Calculated properties

Formula, Space group, Case, experiment, Method, Remark, Result
LiZn₂InSe₄, I4̄2m, -, -, optB88-vdW, -, m_e* 0.14 m_e
MgCdGe₂As₄, I4̄, +1% [100] uniaxial strain, -, r²SCAN, -, calculated band gap 0.7 eV
titania (TiO₂), P3̄m1, -, "TiO2 (P42/mnm): volume = 10.39 Å³/atom (300 K, diffraction)", HSE06+D3(BJ), -, volume 11 Å³ per atom
half-Heusler MgNiSb, F-43m, -, -, PBEsol, -, electron-phonon resistivity at 300 K 8 uOhm cm
SbNbO4, Cmc21, +1.6% biaxial strain in the (001) plane, "unstrained SbNbO4 (Pna21): band gap = 3.1 eV (powder, diffuse reflectance)", HSE06, -, calculated band gap 3.3 eV
Cd₅STe₄, R3m, -0.8% [11̄00] uniaxial strain, -, PBEsol, -, volume 32 Å³ per atom
InGaN₂, P3m1, -, -, PET-OMAD-S (machine-learned potential), -, volume 13 Å³ per atom
V₂WSi₂, P4/mbm, -, -, rMS-RPBEl, -, E_form -0.4 eV atom⁻¹
MnCuN, P4/nmm, at 12 GPa, -, CHGNet 0.3.0 (machine-learned potential), without LO-TO splitting, ω_max(Γ) 508 cm⁻¹
Cd₅ZnSeS₃Te₂, Cm, biaxially strained by -2% in the (010) plane, -, Stillinger-Weber (force field), -, energy relative to the unstrained structure 7.628 meV per atom; ⟨σ_∥⟩ (tension positive) -2.271 GPa
zinc(II) selenide (ZnSe), P4₂/mnm, -, -, PBEsol, -, ΔE relative to the ZB phase 52.61 meV per atom
PbSnZn₂Te₄, I4̄, -, -, PET-OMAD-S (machine-learned potential), -, lowest zone-center optical phonon frequency (negative if imaginary) 29.35 cm⁻¹
NbCo2Ni, P4/mmm, -, -, PBEsol, -, magnetic moment 0.2 μB/atom
GaB₂As₃, P3m1, in the GaB₂P₃ lattice, -, PBEsol, -, average DOS within approximately ±0.2 eV of the Fermi level 0.137 states/eV per atom
AgAl5, Pmmm, -, -, r2SCAN+SOC, -, volume 16 Å³ per atom
Sc₂Mn₃Ir, R3̄m, -, -, PBEsol+SOC, -, average DOS within approximately ±0.2 eV of the Fermi level 1.194 states/eV per atom; largest atomic spin magnetic moment 0.374 Bohr magnetons; largest magnitude of the atomic orbital moment μ_L 0.014 Bohr magnetons
MnCuZn₆, P4/mmm, "+2% (001) biaxial strain, out-of-plane dimension fixed", -, r²SCAN, -, average nearest-neighbor distance 2.637 Å; shortest Zn–X distance (X in the first shell) 2.619 Å; maximum distance from Zn to its first-shell neighbors 2.857 Å
K₂CdSnS₄, C2, +1.6% [010] uniaxial strain, -, AM05, -, calculated minimum direct band gap 2.026 eV
tin sesquioxide (Sn₂O₃), C2/m, biaxially strained by -1% in the (001) plane, -, HSE06+D3(BJ), -, calculated band gap 1.9 eV
Hf₄TiS₆Se₄, P3m1, -1% [11̄00] uniaxial strain, -, r2SCAN+D3(BJ), -, average transverse strain 0.183 %
Fe₃Ni₂, C2/m, -, "Fe0.6Ni0.4 (alloy, Fm-3m): ordered moment = 2.44 μB (polycrystal, for Fe, 298 K, disordered, neutron scattering)", optB86b-vdW, -, average DOS within approximately ±0.2 eV of the Fermi level 1.164 states/eV per atom; DOS spin polarization near E_F -37.84 %; largest atomic spin magnetic moment 2.469 Bohr magnetons
Pb4MgS5, R-3m, -, -, HSE06, -, calculated band gap 0.8 eV
YCu₂GeSi, I4mm, -, -, PET-OMat-S (machine-learned potential), -, shear modulus (VRH average) 60.73 GPa; Young's modulus (Voigt–Reuss–Hill average) 153.4 GPa; C11 184.4 GPa; C12 53.65 GPa; C13 79.65 GPa; C33 178.6 GPa
GaAlB₂As₄, Amm2, -, -, r²SCAN, -, "lowest zone-center optical phonon frequency (negative if imaginary) 82.91 cm⁻¹; isotropic average of the lattice thermal conductivity tensor at 300 K 53.24 W/mK; κ_l,avg (300 K, no isotope scattering) 55.22 W/mK"